Simulation summary

With r2SCAN, we obtain for hexagonal nickel monoselenide a stiffness matrix element C13 of 91.81 GPa, a stiffness matrix element C33 of 172.2 GPa, a stiffness matrix element C44 of 17.10 GPa, a polycrystalline Poisson's ratio ν (Hill average) of 0.410, a polycrystalline longitudinal elastic wave velocity v$_{l}$ of 4.575 km/s and a transverse sound velocity v$_{t}$ of the polycrystalline aggregate of 1.787 km/s.
With r2SCAN, we obtain for Ba$_{2}$SrFe$_{3}$O$_{9}$ [P-3m1] (under +0.75% shear between [11-20] and [1-100]) (remark: doubtful: the cell's symmetry or starting geometry may have kept it from a lower structure) a near-Fermi-level density of states (DOS, window half-width ≈ 0.4 eV) of 0.158 states/eV per atom and a strain energy E$_{s}$ of 0.215 meV per atom.
Calculations on Ca2Au3P [R-3m] (on the lattice of Ca2Rh3P) with LDA yield a near-Fermi-level density of states (DOS, window half-width ≈ 0.2 eV) of 0.348 states/eV per atom.
Calculations on Co$_{3}$Ni$_{2}$AgIn$_{2}$ [R3m] with PBEsol yield a calculated E$_{g}$ of 0.00 eV.
Calculations on Ti2Fe2Rh2GaAl [P-4m2] with HISS (remark: doubtful) yield an effective mass of electrons of 1.24 m0.
Experimentally, MgS (Fm-3m) has a volume of 17.61 Å³/atom (diffraction). With LDA, we obtain for niningerite (magnesium monosulfide) a cell volume per atom of 16.9 Å³ per atom.
Calculations on Mg$_{2}$Al$_{2}$Te$_{5}$ [P-3m1] with HSE12s yield a calculated E$_{g}$^dir of 1.546 eV.
With rev-vdW-DF2, we obtain for mercuric cyanamide [P2$_{1}$/c] an onset energy of strong light absorption (abs. coeff. 10/μm) of 2.859 eV, a reflectance R at λ = 589 nm of 19.66 %, a RI at 589 nm of 2.593, a k at 589 nm of 0.032, a RI at 193 nm of 2.114 and a k at 193 nm of 1.264.
Calculations on MgZn$_{5}$S$_{6}$ [P3m1] with PBEsol yield an orientationally averaged effective hole mass (harmonic average) of 0.478 m0.
When FeCoRuGe (F-43m) is measured, the saturation moment per atom is 1.25 μB (5 K, isothermal magnetisation). Calculations on FeCoRuGe [R3m] with r2SCAN yield a magnetic moment per atom of 1.25 μ_B/atom.
With PET-OMAD-S (machine-learned potential), we obtain for okayamalite (Ca$_{2}$B$_{2}$SiO$_{7}$) (+2% [100] uniaxial strain, lateral dimensions fixed) a strain energy E$_{s}$ of 3.567 meV per atom and a uniaxial stress (+ tensile, − compressive) of 5.582 GPa.
With LDA, we obtain for Hf$_{2}$ZrVN$_{4}$ [Pmmm] (under 3 GPa) a magnetic moment per atom of 0.00 μ_B/atom.
With PBEsol, we obtain for Nb$_{3}$W$_{3}$Mo$_{2}$ [Cmm2] a calculated E$_{g}$ of 0.00 eV.
With r2SCAN, we obtain for FeSnSi$_{2}$ [Cmcm] a ΔH$_{f}$ of 0.21 eV per atom.
With HSE06, we obtain for MgCd2HgS4 [P3m1] a ΔH$_{f}$ of -0.81 eV per atom.
Calculations on WFe$_{3}$Si$_{2}$ [P4/mmm] (under 3 GPa) with SCAN+rVV10 yield a near-Fermi-level density of states (DOS, window half-width ≈ 0.2 eV) of 0.360 states/eV per atom.
With PET-OMat-S (machine-learned potential), we obtain for FeCoPt4 [P21/m] a cell volume per atom of 14.5 Å³ per atom.
With r2SCAN, we obtain for InSeO₃H [P-1, No. 2] an effective mass of electrons of 0.63 m0.
With PBEsol, we obtain for ScNiAl$_{2}$ [Cmcm] (+2.4% strain applied along the [100] axis) a calculated E$_{g}$ of 0.00 eV.
Calculations on La$_{3}$Pb$_{4}$ [Immm] with HSE06 yield a calculated E$_{g}$ of 0.00 eV.
Calculations on CrPt6Mn [P4/mmm] with PBEsol yield a near-Fermi-level density of states (DOS, window half-width ≈ 0.2 eV) of 1.132 states/eV per atom, a spin polarization near E$_{F}$ of 50.40 %, a largest local spin magnetic moment μ$_{spin}$ of 3.714 μB, an E$_{MAE}$ (easy axis > 0) of 0.024 meV per atom, a MCA energy density (+ easy axis, − easy plane) of 0.263 MJ/m³ and an orbital moment m$_{orb}$ of the most strongly magnetic element of 0.058 μB.
Experiment gives NaTaO3 (Pm-3m) a volume of 12.15 Å³/atom (diffraction). Calculations on cubic NaTaO3 [Pm-3m] with LDA yield a cell volume per atom of 12.1 Å³ per atom.
With HSE06+D3(BJ), we obtain for C$_{28}$H$_{12}$F$_{4}$N$_{4}$O$_{2}$S$_{2}$ [P-1] a calculated E$_{g}$ of 0.75 eV.
Calculations on ordered Ba$_{0.5}$Sr$_{0.5}$NiRh$_{2}$In$_{4}$ [P2/m] with PBEsol yield a compression modulus of 72 GPa.